As measured, Ca2N (R-3m) has a bulk modulus of 45 GPa (synchrotron powder XRD in a diamond-anvil cell at room temperature). According to revTPSS, Reuss's bound, as under hydrostatic pressure, Ca2N (R-3m) has a bulk modulus B0 of 33 GPa.
As measured, PrNi (Cmcm) has a = 3.831, b = 10.543, c = 4.369 Å (diffraction, on the paper's own axes). At the r2SCAN+D4 level, PrNi (Cmcm, #63) shows an a of 3.837 Å, a unit-cell edge length b of 10.625 Å and a unit cell dimension c of 4.321 Å.
According to BLYP, KTiO(AsO4) (Pna21) has a formation energy from the elements of -2.19 eV per atom.
In the lab, SmPd2Al3 (P6/mmm) shows a volume of 17.76 Å³/atom (diffraction). According to r2SCAN0, SmPd2Al3 (P6/mmm, #191) has an average volume per atom of 17.6 A^3/atom.
At the r2SCAN level, TiBe12 (I4/mmm, #139) shows an average volume per atom of 8.6 A^3/atom.
At the r2SCAN+D4 level, inverse Heusler Fe2CoSi shows a local spin moment on Fe of 2.80 Bohr magnetons and a local spin moment on Co of 1.18 Bohr magnetons.
When Fe (Im-3m) is measured, the shear modulus is 83 GPa (298 K), the Young's modulus is 200 GPa (bcc, average), the Poisson's ratio is 0.279 (polycrystal), the C11 is 237 GPa (α, bcc, single crystal, 298 K) and the C12 is 134.6 GPa (α, bcc, single crystal, 300 K). At the PBEsol level, bcc Fe (Im-3m) shows an effective isotropic shear modulus μ of 107 GPa, a tensile modulus (isotropic) of 277 GPa, an orientation-averaged Poisson's ratio of 0.297, an elastic modulus C11 of 329 GPa, an elastic modulus C12 of 177 GPa and an elastic modulus C13 of 177 GPa.
As measured, LaFeO3 (Pnma) has a = 3.92 Å (perovskite, on the paper's own axes). According to r2SCAN0, orthorhombic LaFeO3 has an a of 5.548 Å, a unit-cell edge length b of 7.822 Å and a unit cell dimension c of 5.527 Å.
When Cu3Au (Pm-3m) is measured, the Debye temperature is 284 K. According to optB88-vdW, L12 Cu3Au (Pm-3m, #221) has a longitudinal sound speed cl of 4.06 km/s, a transverse speed of sound of 1.88 km/s and a Debye temperature TD of 261 K.
In experiments on PbCuAsS3 (Pmn21), the volume is 22.44 Å³/atom (diffraction). At the PBEsol level, seligmannite PbCuAsS3 shows an average volume per atom of 21.9 A^3/atom.
When NiFe2O4 (Fd-3m) is measured, the Young's modulus is 180 GPa and the Poisson's ratio is 0.327 (polycrystal, 298 K). When NiFe2O4 (trevorite, Fd-3m) is measured, the shear modulus is 71.3 GPa (ultrasonic). According to r2SCAN+U, inverse spinel NiFe2O4 (Imma) has an effective isotropic shear modulus μ of 75.7 GPa, a tensile modulus (isotropic) of 201 GPa and an orientation-averaged Poisson's ratio of 0.330.
Measurements on NiAl (Pm-3m) find a C44 of 116 GPa. According to vdW-DF2, B2 NiAl (Pm-3m, #221) has an elastic modulus C33 of 180 GPa, an elastic modulus C44 of 94.1 GPa and an elastic modulus C66 of 94.1 GPa.